When dibarium silicide in Fm$\bar{3}$m is calculated with SevenNet-l3i5 (machine-learned potential), the shear modulus (Hill average) is 8.58 GPa, the Young's modulus (Hill average) is 23.01 GPa, the elastic constant C11 is 46.68 GPa, the elastic constant C12 is 12.91 GPa, the elastic constant C44 is 5.25 GPa and the Poisson's ratio (Hill average) is 0.341. When In$_{4}$TeSe$_{2}$S in P3m1 is calculated with PBE+D3(BJ), the shear modulus (Hill average) is 12.88 GPa, the Young's modulus (Hill average) is 33.04 GPa, the elastic constant C11 is 59.84 GPa, the elastic constant C12 is 19.02 GPa and the elastic constant C13 is 11.51 GPa. When NbTaN$_{2}$ in P$\bar{6}$m2 is calculated with PET-OMat-S (machine-learned potential), the shear modulus (Hill average) is 217.6 GPa, the Young's modulus (Hill average) is 535.7 GPa, the elastic constant C11 is 615.0 GPa, the elastic constant C12 is 192.8 GPa, the elastic constant C13 is 151.3 GPa and the elastic constant C33 is 770.8 GPa. When Ga$_{2}$TeSe in R3m is calculated with PET-OMat-S+D3(BJ) (machine-learned potential), the shear modulus (Hill average) is 18.34 GPa, the Young's modulus (Hill average) is 45.37 GPa, the elastic constant C11 is 78.42 GPa, the elastic constant C12 is 21.12 GPa, the elastic constant C13 is 11.23 GPa and the elastic constant C33 is 36.32 GPa. We ran AM05 on defect chalcopyrite CdGa2S4 in I-4 and found that its shear modulus (Hill average) is 22.22 GPa, its Young's modulus (Hill average) is 55.82 GPa, its elastic constant C11 is 56.95 GPa, its elastic constant C12 is 25.27 GPa and its elastic constant C13 is 31.25 GPa. When ZnNi$_{2}$Si in Fm$\bar{3}$m is calculated with PET-OMat-S (machine-learned potential), the shear modulus (Hill average) is 42.25 GPa, the Young's modulus (Hill average) is 117.1 GPa, the elastic constant C11 is 194.0 GPa, the elastic constant C12 is 159.0 GPa, the elastic constant C44 is 75.22 GPa and the Poisson's ratio (Hill average) is 0.386. We ran SevenNet-l3i5 (machine-learned potential) on Zn4SeTe3 in P3m1 and found that its shear modulus (Hill average) is 19.25 GPa, its Young's modulus (Hill average) is 50.72 GPa, its elastic constant C11 is 72.57 GPa, its elastic constant C12 is 37.80 GPa, its elastic constant C13 is 27.07 GPa and its elastic constant C33 is 88.16 GPa. When Ag$_{7}$InO$_{4}$ in R$\bar{3}$m is calculated with MACE-MPA-0 (machine-learned potential) (remark: doubtful: it relaxed to a cell whose proportions differ from the given one's by over 8%), the shear modulus (Hill average) is 0.99 GPa, the Young's modulus (Hill average) is 2.95 GPa, the elastic constant C11 is 41.98 GPa, the elastic constant C12 is 40.00 GPa, the elastic constant C13 is 48.80 GPa and the elastic constant C33 is 61.36 GPa. When Al$_{7}$Co in P$\bar{6}$m2 is calculated with EAM (force field) (remark: doubtful: it relaxed to a cell whose proportions differ from the given one's by over 8%), the shear modulus (Hill average) is 30.02 GPa, the Young's modulus (Hill average) is 80.46 GPa, the elastic constant C11 is 145.8 GPa, the elastic constant C12 is 74.04 GPa, the elastic constant C13 is 53.38 GPa and the elastic constant C33 is 113.8 GPa. We ran EAM (force field) on PtCoFe$_{6}$ in Amm2 and found that its shear modulus (Hill average) is 85.14 GPa, its Young's modulus (Hill average) is 225.0 GPa, its Poisson's ratio (Hill average) is 0.322, its longitudinal speed of sound in a polycrystal is 5.516 km/s, its transverse speed of sound in a polycrystal is 2.829 km/s and its elastic Debye temperature is 418.0 K. When KCuO in I4/mmm is calculated with GGA-PBEsol, the shear modulus (Hill average) is 14.68 GPa, the Young's modulus (Hill average) is 38.57 GPa, the elastic constant C11 is 61.69 GPa, the elastic constant C12 is 27.95 GPa and the elastic constant C13 is 17.00 GPa. When Hg$_{5}$STe$_{4}$ in R3m is calculated with PET-OMat-S (machine-learned potential), the shear modulus (Hill average) is 13.54 GPa, the Young's modulus (Hill average) is 35.86 GPa, the elastic constant C11 is 55.32 GPa, the elastic constant C12 is 23.04 GPa, the elastic constant C13 is 21.93 GPa and the elastic constant C33 is 61.37 GPa. When Zn$_{4}$CdO$_{5}$ in I$\bar{4}$m2 is calculated with PET-OMat-S (machine-learned potential), the shear modulus (Hill average) is 35.34 GPa, the Young's modulus (Hill average) is 96.51 GPa, the elastic constant C11 is 183.5 GPa, the elastic constant C12 is 66.37 GPa, the elastic constant C13 is 107.0 GPa and the elastic constant C33 is 149.4 GPa. We ran GGA-PBEsol on AlSc$_{2}$N$_{3}$ in P$\bar{3}$m1 and found that its shear modulus (Hill average) is 156.8 GPa, its Young's modulus (Hill average) is 381.9 GPa, its elastic constant C11 is 450.0 GPa, its elastic constant C12 is 125.3 GPa and its elastic constant C13 is 98.15 GPa. We ran PET-OMat-S (machine-learned potential) on InAl2As2Sb in P3m1 and found that its shear modulus (Hill average) is 29.60 GPa, its Young's modulus (Hill average) is 74.98 GPa, its elastic constant C11 is 97.10 GPa, its elastic constant C12 is 34.03 GPa, its elastic constant C13 is 27.93 GPa and its elastic constant C33 is 107.7 GPa. When Ni$_{3}$Fe$_{5}$ in C222 is calculated with SevenNet-0 (machine-learned potential), the shear modulus (Hill average) is 41.04 GPa, the Young's modulus (Hill average) is 111.1 GPa, the Poisson's ratio (Hill average) is 0.354, the longitudinal speed of sound in a polycrystal is 4.670 km/s, the transverse speed of sound in a polycrystal is 2.222 km/s and the elastic Debye temperature is 330.9 K. We ran MACE-MPA-0 (machine-learned potential) on BaMnS3 in P63/mmc and found that its shear modulus (Hill average) is 9.78 GPa, its Young's modulus (Hill average) is 27.39 GPa and its Poisson's ratio (Hill average) is 0.401. When AlInPSb in P3m1 is calculated with GGA-PBE (remark: doubtful), the shear modulus (Hill average) is 27.76 GPa, the Young's modulus (Hill average) is 70.72 GPa, the elastic constant C11 is 92.60 GPa, the elastic constant C12 is 36.91 GPa, the elastic constant C13 is 24.26 GPa and the elastic constant C33 is 112.8 GPa. We ran r²SCAN on antifluorite dimagnesium plumbide and found that its shear modulus (Hill average) is 29.99 GPa, its Young's modulus (Hill average) is 72.25 GPa, its elastic constant C11 is 75.24 GPa, its elastic constant C12 is 23.51 GPa, its elastic constant C44 is 33.10 GPa and its Poisson's ratio (Hill average) is 0.204. Experiment gives it a shear modulus of 28.3 GPa, a Young's modulus of 68.2 GPa, a C11 of 71.7 GPa, a C12 of 22.1 GPa, a C44 of 30.9 GPa and a Poisson's ratio of 0.21. We ran MACE-MPA-0 (machine-learned potential) on nickel beryllide in Pm$\bar{3}$m and found that its shear modulus (Hill average) is 88.62 GPa, its Young's modulus (Hill average) is 226.2 GPa, its elastic constant C11 is 252.1 GPa, its elastic constant C12 is 126.4 GPa, its elastic constant C44 is 111.5 GPa and its Poisson's ratio (Hill average) is 0.276. Measurements on it find a Young's modulus of 186 GPa. We ran PET-MAD-S 1.6 (machine-learned potential) on ZnCd$_{4}$S$_{5}$ in Imm2 and found that its shear modulus (Hill average) is 18.20 GPa and its Young's modulus (Hill average) is 49.76 GPa. We ran MACE-MPA-0 (machine-learned potential) on Al$_{3}$InO$_{6}$ in R3 (lattice parameters set to GaAl$_{3}$O$_{6}$ values) and found that its shear modulus (Hill average) is 129.8 GPa, its Young's modulus (Hill average) is 336.8 GPa, its elastic constant C11 is 492.4 GPa, its elastic constant C12 is 224.1 GPa, its elastic constant C13 is 169.0 GPa and its elastic constant C33 is 403.6 GPa. When Co$_{5}$Fe$_{3}$ in Pm is calculated with EAM (force field) (remark: doubtful), the shear modulus (Hill average) is 60.89 GPa, the Young's modulus (Hill average) is 165.1 GPa, the Poisson's ratio (Hill average) is 0.356, the longitudinal speed of sound in a polycrystal is 5.661 km/s, the transverse speed of sound in a polycrystal is 2.677 km/s and the elastic Debye temperature is 399.7 K. When PdMoGe$_{2}$ in P2$_{1}$ is calculated with PET-OMat-S (machine-learned potential), the shear modulus (Hill average) is 52.42 GPa, the Young's modulus (Hill average) is 140.2 GPa, the Poisson's ratio (Hill average) is 0.337, the longitudinal speed of sound in a polycrystal is 4.821 km/s, the transverse speed of sound in a polycrystal is 2.389 km/s and the elastic Debye temperature is 318.7 K.